PaP2 (protactinium diphosphide) (space group C2/m) / r²SCAN / formation enthalpy: -0.92 eV/atom
Li2FeN2 (space group Ibam), no spin / r2SCAN+rVV10 / formation enthalpy: -0.36 eV/atom
Na3Cu2SiP3 (space group Pmmn) / r2SCAN+rVV10 / formation enthalpy: -0.37 eV/atom
Ir1 S2 Tl1 (space group R-3m) / r2SCAN+rVV10 / formation enthalpy: -0.45 eV/atom
Fe3GeTe2 (FGT) (space group P6_3/mmc) / r²SCAN / formation enthalpy: -0.07 eV/atom
xenotime-type lutetium arsenate / HSE / formation enthalpy: -2.46 eV/atom
Ni1 Sb1 Sc1 (space group Pnma) / GGA-PBE / formation enthalpy: -0.76 eV/atom
bcc zirconium / r²SCAN / formation enthalpy: 0.13 eV/atom
Ag1 Mg3 (space group P6_3/mmc) / r²SCAN / formation enthalpy: -0.10 eV/atom
L12 FePt3 (space group Pm-3m) / GGA-PBE / formation enthalpy: -0.21 eV/atom; vs measured: formation enthalpy = -82.6 kJ/mol (give or take 0.024)
RbAu3S2 (space group Cmcm) / r2SCAN+rVV10 / formation enthalpy: -0.43 eV/atom
InSe (indium monoselenide) (space group I-42d) / r2SCAN+rVV10 / formation enthalpy: -0.49 eV/atom; vs measured: InSe (R3m): formation enthalpy = -118 kJ/mol (at 298 K)
Co1 Si2 Y1 (space group Cmcm) / r²SCAN / formation enthalpy: -0.69 eV/atom
NaB3O5 (space group P21), no spin / r2SCAN+rVV10 / formation enthalpy: -2.56 eV/atom; vs measured: Na2B6O10 (phase not stated): formation enthalpy = -4580.6 kJ/mol
CoO2H (space group R-3m) / r2SCAN+U / formation enthalpy: -1.19 eV/atom
B3 Li4 N3 Se2 (space group R32) / r²SCAN / formation enthalpy: -1.35 eV/atom